With DFT-HSE06, we obtain for BeGeAsP in #9 a calculated band-gap energy of 1.39 eV.
Calculations on a (10-11)-oriented surface of IrRu2Ba3O9 in #166 with DFT-r2SCAN yield a surface energy γ of 0.84 J m-2.
With DFT-r2SCAN, we obtain for the (11-21) surface of LiNi6Si4 in P-6m2 (no spin) a surface energy γ of 1.73 J m-2.
With DFT-r2SCAN, we obtain for a (130)-oriented surface of BiMg2O6As in #63 an ionization potential of 5.87 eV.
With DFT-r2SCAN, we obtain for Pd5BaAs2 in #139 a cell volume per atom of 18.7 Å³ per atom.
With r2SCANh, we obtain for In15Ca8SbO32 in #166 (spin polarization neglected) a ΔEf of -2.20 eV/atom.
With DFT-r2SCAN, we obtain for Rh34CS30 in #221 (spin polarization neglected) a cell volume per atom of 15.2 Å³ per atom.
Calculations on TaNdNaKO5 in #129 with DFT-HSE06 (remark: 4f moments left out) yield a net spin moment of 0.00 μB per atom.
With DFT-HSE06, we obtain for InSc3S6 in #146 a calculated smallest direct gap of 2.85 eV, a calculated fundamental gap including spin–orbit effects of 2.39 eV, a ρ of 3.43 g cm⁻³ and a ΔE vs. competing phases of 49 meV per atom.
Calculations on the (101) surface of BaLa2Sc2O7 in I4/mmm with DFT-r2SCAN yield an ionization potential of 3.98 eV.
With DFT-r2SCAN, we obtain for Sn2Ti6P in #189 a ρ of 5.87 g cm⁻³, a ΔE vs. competing phases of -27 meV per atom, a cohesion energy of 4.89 eV/atom and a density of states at the Fermi level of 0.66 per eV per atom.
With DFT-PBEsol, we obtain for Lu4SiS3 in #139 (face: (0 0 1)) (remark: 100% if the elements aren't told apart) an area fraction of the dominant facet family in the Wulff shape of 68 %.
Calculations on Cu3Pd4Si in #139 with DFT-r2SCAN yield a ρ of 10.15 g cm⁻³, a ΔE vs. competing phases of 30 meV per atom and a density of states at the Fermi level of 0.31 per eV per atom.
Calculations on In2Ba3O5Te in #123 with DFT-HSE06 yield a calculated band-gap energy of 0.69 eV.
With DFT-HSE06, we obtain for CaBaO2 in #166 a calculated band-gap energy of 3.90 eV.
Calculations on a (041)-oriented surface of GaZn in #63 with RPBE (remark: relaxed again to a volume 11% larger than its try's) yield an adsorption energy of atomic nitrogen at the GGA-RPBE level of 0.80 eV.
Calculations on GaO in #44 with QSGW with the vertex yield a fundamental gap from vertex-corrected quasiparticle self-consistent GW of 4.11 eV and a minimum vertical gap Eg,dir at the vertex-corrected QSGW level of 4.16 eV.
Calculations on a (111)-oriented surface of Pd with RPBE yield an adsorption energy of atomic hydrogen at the GGA-RPBE level of -0.41 eV, a ΔE_OH* (RPBE) of 0.91 eV and a RPBE adsorption energy of H relative to that of OH of -1.32 eV.
Calculations on Sc2Mg3Hg3 in P63/mcm with DFT-r2SCAN yield a mean energy for a set of vacant lattice sites of 1.38 eV.
With DFT-r2SCAN, we obtain for Sc24NiZn12N12 in Amm2 (no spin) a ρ of 4.75 g cm⁻³, a cohesion energy of 4.80 eV/atom and a density of states at the Fermi level of 0.443 per eV per atom.
Calculations on Ta11PtN12 in #155 with DFT-r2SCAN yield a bulk modulus K of 341 GPa.
Calculations on a (101)-oriented surface of Ti4BN2 in #12 with DFT-r2SCAN yield a vacuum work function of 3.80 eV.
With HSE06+D3, we obtain for SnBaS3 in #62 a cell volume per atom of 23.4 Å³ per atom.
With DFT-r2SCAN, we obtain for PdRh3 in #123 a shear modulus G of 121 GPa and a Young's modulus E of 314 GPa.
With DFT (LDA), we obtain for RhHf5Sb2 in #140 a cell volume per atom of 19.7 Å³ per atom.
With r2SCAN+rVV10, we obtain for Bi8Se9 in #166 a shear modulus G of 20 GPa and a Young's modulus E of 50 GPa.
Calculations on L12 InLa3 with DFT-PBEsol yield an average surface energy of the equilibrium crystal shape of 0.893 J m-2, an area fraction of the dominant facet family in the Wulff shape of 66 %, a Wulff shape flatness of 1, an elongation of the equilibrium crystal shape of 1, a sphericity of the equilibrium crystal shape of 0.93 and an E_form (5 nm NP) of -0.104 eV/atom.
Calculations on CaGeO3 in #15 with DFT-HSE06 yield a calculated band-gap energy of 5.20 eV.
Calculations on CeNi3Zn2 in P6/mmm with DFT-r2SCAN yield a ΔEf of -0.32 eV/atom.
With DFT-r2SCAN, we obtain for CaTeO4 in Pbcn a cell volume per atom of 13.8 Å³ per atom. In the lab, CaTeO4 (Pna21) shows a volume of 16.87 Å³/atom (293 K, diffraction).
Calculations on YPd4Si2 in Pnma with DFT-r2SCAN yield a shear modulus G of 44 GPa and a Young's modulus E of 119 GPa.
Calculations on a (10-1)-oriented surface of Zr2Se2S in #12 with DFT-r2SCAN yield a vacuum work function of 4.07 eV.